First-principles data

K₃Rb₃Bi₂ [P6̄m2] by MACE-MPA-0 (machine-learned potential) => lowest ω_opt(Γ) (< 0 if imaginary) 22.98 cm-1
stishovite (SiO2) [P42/mnm], +3.6% shear strain between [001] and [100] by GW (G0W0@PBE) => calculated min. direct gap 7.515 eV [expt.: unstrained SiO2 (P42/mnm): optical gap = 8.75 eV (single crystal, 290 K, optical absorption threshold)]
yttrium indate [R32] by B3LYP => calculated band gap 4.39 eV [expt.: YInO3 (P63cm): band gap = 3.8 eV (powder, diffuse reflectance edge)]
CdHgS₂ [P3m1] by PET-OMat-S (machine-learned potential) => elastic stiffness constant C44 14.32 GPa, Poisson's ratio from the Hill-averaged bulk and shear moduli 0.356, polycrystalline longitudinal sound velocity 3.526 km/s, polycrystalline shear wave velocity 1.669 km/s, θD from the mean sound velocity 187.3 K